BaCd2P2 (P-3m1): calculated and measured properties

Lattice constant a. Calculations give 4.374 Å with DFT-PBEsol, 4.451 Å with DFT-PBE and 4.426 Å with DFT-r2SCAN. Measurements give 4.402 Å (powder, Guinier X-ray diffraction).